First-principles data

monoclinic Ti$_2$VCl$_6$ (C2/m) by r2SCAN+U+rVV10 -> volume per atom 22.5 Å3/atom
rhombohedral Mo$_2$(SO$_4$)$_3$ (R-3) by r²SCAN -> volume per atom 13.9 Å3/atom
tetragonal Hf$_9$Os$_8$Pd$_2$ (I4/mmm) by PBE -> volume per atom 17.3 Å3/atom
monoclinic NaLu$_2$RuO$_6$ (P2$_1$/c) by r²SCAN -> volume per atom 11.8 Å3/atom
tetragonal Pt$_2$CuZn (P4/mmm) by r²SCAN -> volume per atom 13.7 Å3/atom
orthorhombic Mn$_3$Ga$_2$Al (Cmmm) by PBE -> volume per atom 13.3 Å3/atom
tetragonal Rh$_2$MoO$_6$ (P4$_2$/mnm) by r²SCAN -> volume per atom 10.7 Å3/atom [observed: volume 10.68 Å³/atom (diffraction)]
B2 TiPd (Pm-3m) by PBE -> volume per atom 16.0 Å3/atom [observed: volume 16.08 Å³/atom (diffraction)]
triclinic Sr$_2$Fe$_4$Cr$_2$O$_{11}$ (P1) by r2SCAN+U -> volume per atom 13.3 Å3/atom
rhombohedral CsLaTe$_2$ (R-3m) by r2SCAN+rVV10 -> volume per atom 42.9 Å3/atom
hexagonal BaHf$_6$S$_8$ (P-6) by r²SCAN -> volume per atom 19.9 Å3/atom
orthorhombic AgHgVO$_4$ (Fdd2) by r2SCAN+U -> volume per atom 14.6 Å3/atom [observed: AgHgVO4 (C2): volume 14.04 Å³/atom (293 K, diffraction)]
tetragonal CsFeCl$_4$ (I4$_1$/a) by PBE -> volume per atom 37.0 Å3/atom [observed: CsFeCl4 (Pnma): volume 32.85 Å³/atom (diffraction)]
monoclinic CsRb$_2$KS$_4$ (C2) by r2SCAN+rVV10 -> volume per atom 35.6 Å3/atom
tetragonal RbAgZnBr$_4$ (I-4) by r²SCAN -> volume per atom 38.4 Å3/atom
NdSn4Sb4 (#164) by PBEsol -> volume per atom 29.7 Å3/atom
cubic CaCdC (F-43m) by r²SCAN -> volume per atom 19.2 Å3/atom
rhombohedral NdFeO$_3$ (R-3c) by r²SCAN -> volume per atom 11.8 Å3/atom [observed: NdFeO3 (Pnma): volume 11.82 Å³/atom (293 K, diffraction)]
tetragonal Pd$_2$In (I4/mmm) by r²SCAN -> volume per atom 16.5 Å3/atom
Rb5Ni4O9 (Imm2) by r²SCAN -> volume per atom 20.4 Å3/atom
hexagonal Cs$_3$CuO$_3$ (P-62m) by PBE -> volume per atom 26.3 Å3/atom
cubic Na$_2$MgRuH$_6$ (Fm-3m) by r²SCAN -> volume per atom 9.6 Å3/atom
tetragonal Li$_2$CaSnS$_4$ (I-42m) by r2SCAN+rVV10 -> volume per atom 21.0 Å3/atom
PbO2 (P-3m1) by r2SCAN+rVV10 -> volume per atom 14.3 Å3/atom [observed: PbO2 (P42/mnm): volume 13.88 Å³/atom (diffraction)]